First-principles data

| crystal | space group | system | theory | remark | electron band mass [m₀] | lab value |
|---|---|---|---|---|---|---|
| ordered Mg<sub>0.25</sub>Zn<sub>0.75</sub>S<sub>0.75</sub>Se<sub>0.25</sub> | R3m | uniaxial strain ε = +1.5% along [1-100] | PBE+D3(BJ) | - | 0.17 | - |
| orthorhombic CsPbBr3 | Pnma | +2% uniaxial strain along [100], other dimensions held | DFT (PBEsol) | doubtful: the result may have an error that comes from the set-up or the analysis | 0.61 | - |
| ordered MgSi<sub>0.5</sub>Ge<sub>0.5</sub>O<sub>3</sub> | R3 | - | DFT (PBEsol) | - | 0.39 | - |
| β-BiI | - | - | revPBE+D3 | - | 0.19 | electron mass = 0.15 m_e (2.6e+18 carriers per cm³, in the basal plane, Shubnikov-de Haas cyclotron mass) |